DFT results

1. L12 La3In (Pm-3m): GGA-PBEsol calculated bandgap energy 0.00 eV; vs measured: band gap = 0 eV (a metal, no gap)